Calculated properties

Formula  Space group  System  Method  Remark  Atomic volume [Å^3/atom]  experiment
YAlBN₃  P3m1  -  SevenNet-l3i5 (machine-learned potential)  -  11.6  -
thortveitite-type magnesium pyroarsenate  -  -  CHGNet 0.3.0 (machine-learned potential)  -  12.3  volume 11.77 Å³/atom (diffraction)
WMo3S8  Imm2  -3% uniaxial strain along [001]  GFN1-xTB (tight binding)  doubtful: it relaxed to a cell whose proportions differ from the given one's by over 8%  17.2  -
Ga₃NSe₃  P6̄2m  -  PET-OMat-S+D3(BJ) (machine-learned potential)  -  27.5  -
rutile tungsten dioxide  P4₂/mnm  -  DFT (PBE)  -  11.3  WO2 (P21/c): volume 11.09 Å³/atom (diffraction)
2H-SiC  P63mc  -  r2SCAN meta-GGA  -  10.3  volume 10.34 Å³/atom (diffraction)
HfAu2  I4/mmm  -  DFT (PBE)  -  18.7  -
BiFe₂SbO₆  Cm  (100) biaxial strain, ε = +2%  SevenNet-0 (machine-learned potential)  -  14.7  -
ErS  Fm-3m  -  DFT (PBE)  not the ground state  21.6  volume 20.15 Å³/atom (diffraction)
Pb₂Sn₄S₃Se₃  P2/m  -  DFT (PBEsol)  -  25.7  -
ordered Ga₀.₈₇₅Al₀.₁₂₅N  Cm  [010] axis strained uniaxially by -1.5%  GFN1-xTB (tight binding)  -  12.8  -
Cd₂SnGeAs₄  P1  -  PET-OMat-S (machine-learned potential)  -  28.3  -
ordered In₀.₅Al₀.₅P  P4̄m2  [001] axis strained uniaxially by +0.5%  r2SCAN+rVV10  -  22.8  -
Sr₂ScNbO₆  I4/m  -  revTPSS  -  13.4  -
L12 FeNi3  Pm-3m  -  PET-OMat-S (machine-learned potential)  -  11.0  volume 11.14 Å³/atom (diffraction)
cubic SrSnO3  Pm-3m  at 2.5 GPa  PET-MAD-S 1.6 (machine-learned potential)  -  13.2  SrSnO3 (Pnma) at ambient pressure: volume 13.13 Å³/atom (diffraction)